rev-vdW-DF2 predicts that WTiS2Se2 in P-6m2, No. 187 ((0001) in-plane biaxial strain of +1.2%) has a V/N of 20.1 A^3/atom.
LDA gives Co3Ni3Ge2Si4 in Pm, No. 6 (under an applied pressure of 8 GPa) (remark: doubtful: the average over energy may be far from the value at the Fermi level itself, and can even change the other way) a density of electronic states g(E) within roughly 0.4 eV on either side of the Fermi level of 0.511 states/eV per atom.
LDA (VWN) predicts that GaAlSbAs in Pmm2, No. 25 (remark: doubtful: the gap is so narrow that the bands may be crossed or inverted) has a calculated energy band gap of 0.05 eV.
GAM predicts that La2TiZnTa2O2 in P-4m2, No. 115 has a calculated energy band gap of 0.00 eV.
r2SCAN predicts that SrN6 in P21/m, No. 11 (+1% strain applied along the [100] axis) has a calculated energy band gap of 4.30 eV.
r2SCAN predicts that Y4PtAl3 in Pmm2, No. 25 ((010) in-plane biaxial strain of -4.5%) has a longest Al bond length in the first coordination shell of 3.024 Å and a perpendicular strain ε⊥ along the (010) normal of 3.904 %.
PBEsol predicts that BaMn2PBi in I4mm, No. 107 (remark: not the ground state) has an E_f of -0.41 eV per atom.
LAK predicts that RhCu2Al3 in P-3m1 has an E_f of -0.53 eV per atom.
r2SCAN predicts that WPtNi2Al4 in R3m, No. 160 has an E_f of -0.47 eV per atom.
r2SCAN+D3(BJ) predicts that C14H8Hg2I4S6 in P-1, No. 2 ((001) in-plane biaxial strain of +0.75%) (remark: doubtful) has a direction-averaged hole mass mh (harmonic mean) of 2.073 m_0.
mBJ predicts that CuPN2 in I-42d (-2.4% uniaxial strain along [001]) has an electron band mass of 0.43 m_0.
PBEsol predicts that Ag2In4BiSbSe4 in C222, No. 21 has a softest optical mode frequency at q = 0 (negative if unstable) of 20.82 1/cm.
SCAN+rVV10 gives ordered LuTe0.5S0.5 in P63/mmc, No. 194 a density of electronic states g(E) within roughly 0.2 eV on either side of the Fermi level of 0.224 states/eV per atom and an energy relative to the R-3m phase of -49.50 meV per atom.
HSE06+D3 gives Sb2Se2Te in R-3m (at 2 GPa) a calculated Eg^dir of 0.585 eV.
PBEsol predicts that NaBaCdBi in F-43m, No. 216 has a bulk modulus B of 26 GPa.
N12 predicts that UPS in I4/mmm, No. 139 has a magnetic moment of 0.62 μB per atom. Measurements on UPS (P4/nmm) find a saturation moment per atom of 0.3467 μB (5 K, spontaneous moment from easy-axis magnetisation).
PBEsol predicts that Pb2Mg2SeTe3 in P-4m2 has a V/N of 36.9 A^3/atom.
SOGGA11 predicts that Mg2ScPd9 in R-3m (at 12 GPa) has a density of electronic states g(E) within roughly 0.4 eV on either side of the Fermi level of 0.602 states/eV per atom.
r2SCAN predicts that Sn2PN3 in P21 has a 50th-percentile optical transition energy of 2.956 eV.
PBEsol predicts that Cs2SnCl4I2 in I4/mmm, No. 139 has a bulk modulus B of 11 GPa.
GFN1-xTB (tight binding) predicts that CuAu-type In0.5Ga0.5P ((001) in-plane biaxial strain of +2.4%) has a strain energy of 7.765 meV per atom and a mean biaxial stress (tension positive) of 2.113 GPa.
PBEsol predicts that SrBiPO6 in P312, No. 149 has a VRH shear modulus G of 47.94 GPa, a polycrystalline Young's modulus (Hill) of 124.8 GPa, an elastic tensor component C11 of 232.9 GPa, an elastic tensor component C12 of 120.3 GPa and an elastic tensor component C13 of 52.04 GPa.
PBEsol gives Nb2WCo4Ni in Pmmm an E_f of -0.11 eV per atom.
PET-OMat-S (machine-learned potential) gives YTi4Mn5 in P4/mmm, No. 123 an elastic tensor component C44 of 37.96 GPa, a VRH Poisson's ratio of 0.305, an aggregate compressional wave velocity VP of 4.910 km/s, a transverse wave speed cT in a polycrystalline solid of 2.601 km/s and a ΘD (elastic) of 352.4 K.